* Ca2PtAl3 (P63/mmc), Al_Pt^0, 36-atom cell: optB88-vdW DOS within ~0.4 eV of EF 0.359 states/eV per atom
* Mo3VTe8 (P-6m2), Sb substituting for Te (site 3 of 4), 1 in 24: rVV10 (remark: doubtful: the moment doesn't fit the electron count, so bands are partly filled on this k-mesh) cell spin magnetic moment 2.759 μB, largest on-site spin moment 1.011 μB
* Nb2WGe2 (P4/mbm): MACE-MPA-0 (machine-learned potential) compression modulus 205 GPa
* ordered CuAl0.5In0.5S2 (C2): B3PW91 calculated energy gap 2.44 eV
* MnFe3PtPd(1 1 0) slab (Pmm2), 6.4 Å film: r2SCAN calculated energy gap 0.00 eV
* GaAl4As2Sb3 (P1), neutral O interstitial, 40-atom cell, from the pure elements: LDA (remark: doubtful: it includes the strain energy of another functional's geometry) formation enthalpy -1.98 eV
* VAu3 (Pm-3m): HSE06 (remark: doubtful) DOS within ~0.4 eV of EF 0.368 states/eV per atom
* Cs3Au2Br(1 0 1) slab (P4/mmm), 8.0 Å film: WC calculated smallest direct gap 1.422 eV
* wolframite-type MgWO4 (P2/c), As substituting for O (next to 1 W), 1 in 16: HSE06 calculated widest band gap in the vicinity of the Fermi level 1.843 eV, calculated energy gap between occupied and unoccupied states 1.843 eV, cell spin magnetic moment 1 μB; vs experiment: MgWO4 (P2/c): optical gap 4.17 eV (at an unstated temperature, by ultraviolet–visible spectroscopy, on a sample made by solid-state reaction)
* ScAgGa(10-10) slab (P-62m), 12.8 Å film: HSE06 E_vac − EF 3.93 eV
* Cs2PdTe2(0 1 0) slab (Immm), 12.3 Å film: PBEsol calculated energy gap 0.28 eV
* CsNpCuS3 (Cmcm): MACE-MPA-0 (machine-learned potential) ΔHf -1.20 eV atom⁻¹
* Pt6Cu5As (Immm), Pt_Cu^0 (site 1 of 3), 36-atom cell: r2SCAN average outward movement of the atoms coordinating the defect site 0.031 Å, maximum atomic displacement in the host lattice 0.058 Å
* DyCu2In (Fm-3m): PBEsol+SOC DOS within ~0.4 eV of EF 1.544 states/eV per atom, largest on-site spin moment 4.614 μB, maximum absolute site-resolved orbital moment m_orb 3.021 μB
* ZrVS4 (Pc): OFR2 magnetization M 0.17 μB per atom
* La4YCu5(1 1 0) slab (P4/mmm), 10.0 Å film: HSEsol (remark: doubtful: it includes the strain energy of another functional's geometry) surface formation energy 0.92 J m-2
* BiS2 (C2/m): PET-OMAD-S+D3(BJ) (machine-learned potential) ΔHf -0.49 eV atom⁻¹
* CuAu3Li16 (I4/m): HSE06 (remark: doubtful: it includes the strain energy of another functional's geometry) ΔHf -0.22 eV atom⁻¹
* NbMo7 (P4/mmm), Ti_Mo (site 1 of 4), 1 in 28: GAM (remark: doubtful: it includes the strain energy of another functional's geometry) energy of substitution -0.44 eV
* GdFe2B2(1 0 0) slab (I4/mmm), 5.4 Å film: PBEsol+DMFT largest paramagnetic-state d-shell local moment at long times 1.193 μB, instantaneous d-shell moment (maximum over sites) 2.022 μB, ratio of the quasiparticle effective mass to the band mass 2.275
* wurtzite-stannite Cu2HgGeS4 (Pmn21): r2SCAN unit cell dimension a 7.704 Å, lattice constant b 6.544 Å, cell length c 6.315 Å; vs experiment: a = 7.688, b = 6.556, c = 6.314 Å (X-ray powder diffraction, on the paper's own axes)
* VW2Si6 (I4/mmm): PET-MAD-S 1.6 (machine-learned potential) mean atomic volume 13.0 A^3/atom
* Sc2WBiO8(0 1 0) slab (Cmmm), 3.4 Å film: HSE06 E_vac − EF 5.83 eV
* rutile-type iridium(IV) oxide, Re_Ir, 1 in 8: r2SCAN DOS within ~0.4 eV of EF 0.423 states/eV per atom, spin polarization near the Fermi level 1.00 %, largest on-site spin moment 0.753 μB